First-principles data

| Formula | Space group | Theory | Remark | Result | expt. |
|---|---|---|---|---|---|
| defect chalcopyrite In₂HgSe₄ | - | AM05 | - | lattice parameter a 5.917 Å; cell length c 11.641 Å | a = 5.764, c = 11.8 Å |
| berthierite (FeSb₂S₄) | - | revPBE | it relaxed far from the starting structure | lattice parameter a 11.910 Å; length of lattice vector b 3.828 Å; cell length c 15.174 Å | a = 11.401, b = 3.758, c = 14.148 Å (diffraction, on the paper's own axes) |
| Cu₃Ba₂NaS₅ | C2/m, #12 | PBEsol | - | lattice parameter a 16.308 Å; length of lattice vector b 5.449 Å; cell length c 10.247 Å; β 98.47 degrees | - |
| Ni2P | P-62m | revPBE+D3 | - | lattice parameter a 5.782 Å; cell length c 3.285 Å | a = 5.865, c = 3.387 Å (hexagonal) |
| LiCa3OsO6 | R-3c | r2SCAN | - | lattice parameter a 9.254 Å; cell length c 10.748 Å | a = 9.274, c = 10.78 Å (290 K, diffraction) |
| CaC2-type BaO₂ | - | r2SCAN0 | - | lattice parameter a 3.793 Å; cell length c 6.819 Å | a = 3.807, c = 6.83 Å |
| Fe₂LuO₄ | R3̄m, #166 | r2SCAN+D3 | D3 may have made this false | lattice parameter a 3.412 Å; cell length c 24.901 Å | a = 3.441, c = 25.28 Å (diffraction) |
| RbH₃Se₂O₆ | P2₁2₁2₁, #19 | r2SCAN0 | - | lattice parameter a 5.919 Å; length of lattice vector b 6.267 Å; cell length c 17.751 Å | a = 5.899, b = 6.243, c = 17.909 Å (diffraction, on the paper's own axes) |
| CdCl2-type NiCl₂ | - | HSE06+D3 | D3 may have made this false | lattice parameter a 3.453 Å; cell length c 17.058 Å | a = 3.483, c = 17.4 Å (diffraction) |
| Au₂Tm | I4/mmm, #139 | r2SCANh | - | lattice parameter a 3.662 Å; cell length c 8.903 Å | a = 3.648, c = 8.9 Å (MoSi2 type) |
| ε-Cu3Sn | Cmcm | HSE06+D3 | - | lattice parameter a 5.279 Å; length of lattice vector b 47.553 Å; cell length c 4.279 Å | a = 5.52, b = 47.79, c = 4.333 Å (293 K, diffraction, on the paper's own axes) |
| Fe₅Tb₃O₁₂ | Ia3̄d, #230 | rVV10 | - | lattice parameter a 12.484 Å | a = 12.436 Å (garnet, 298 K) |
| C15 Co₂Nb | Fd3̄m, #227 | revPBE+D3 | - | lattice parameter a 6.630 Å | a = 6.784 Å (X-ray powder diffraction) |
| BaCuSF | P4/nmm | PBE0 | - | lattice parameter a 4.113 Å; cell length c 9.052 Å | a = 4.123, c = 9.033 Å |
| GaBr₃ | P2₁/c, #14 | rVV10 | - | lattice parameter a 8.875 Å; length of lattice vector b 5.503 Å; cell length c 10.888 Å; β 107.53 degrees | - |
| AlB2-type TaB2 | P6/mmm | HSE06 | - | lattice parameter a 3.091 Å; cell length c 3.287 Å | a = 3.098, c = 3.227 Å (AlB2 type) |